Simulation summary

L21 Ni2MnSn by r²SCAN -> atomic volume 14 Å3/atom [expt.: volume = 13.85 Å³/atom (diffraction)]
Hf3BN2 (Immm) by r²SCAN -> atomic volume 12 Å3/atom
Mg2Rh4GaGe (P4/mmm), pH: 7 by a Pourbaix diagram (r²SCAN, with tabulated energies of ions and oxides) -> aqueous decomposition free energy ΔG_pbx at 1.23 V and pH 7 3.40 eV/atom, proportion of atoms other than O and H forming aqueous or gaseous species at 1.23 V and pH 7 38 %, volume ratio of oxygen-containing solid products to the parent phase at pH 7 and 1.23 V 1.4
Sr2PtGa (R3m) by optB86b-vdW -> magnetic moment 0.0 Bohr magnetons per atom
Gd2W2O9 (P21/c) by r²SCAN+U with independent particles and r²SCAN+U's gap -> Abbe number 18.4, difference in optical absorption threshold between polarizations 0.25 eV, electronic contribution to the relative permittivity at the independent-particle level 5.19, α at λ = 589 nm 0.00 per μm, photovoltaic efficiency limit for an absorber thickness of 30 nm 0.103 %
Si3As4 (P-43m) by r²SCAN -> calculated E_g^dir 0.78 eV
Sr5Cr5O14 (Cm) by r²SCAN+U (remark: the crystal is unstable) -> energy liberated by reaction with solid H2O 2.37 eV per molecule
Sc2RuAg3 (P4/mmm) by Meep, on r²SCAN -> polarization extinction ratio (PER) of the wire grid at 248 nm 24.5 dB, WGP transmittance at 248 nm 49 %